First-principles data

hexagonal TaSi (P6̄m2, #187) by TM -> mean atomic volume 15.7 Å³/atom
wurtzite CdSe, uniaxial [11̄00] strain of +2% by GGA-PBEsol -> mean atomic volume 28.3 Å³/atom [lab value: unstrained CdSe (P63mc): volume = 28.05 Å³/atom (diffraction)]
triclinic W₂NbMo (P1̄, #2) by SevenNet-l3i5 (machine-learned potential) -> mean atomic volume 16.5 Å³/atom
Nd3PbN (Pm-3m) by HSE (remark: doubtful: the cells may be in different spin or electronic states, so their differences needn't come from the stated change) -> mean atomic volume 26.8 Å³/atom
tetragonal Ca₂RhAgN (P4/mmm, #123) by HSE -> mean atomic volume 19.4 Å³/atom
Al6As5Sb (C222), at 3 GPa by r²SCAN -> mean atomic volume 23.0 Å³/atom
BaPdO3 (Pm-3m) by MACE-MPA-0 (machine-learned potential) -> mean atomic volume 14.0 Å³/atom
monoclinic ScGaAu₂O₆ (P2/m, #10) by MACE-MPA-0 (machine-learned potential) -> mean atomic volume 12.9 Å³/atom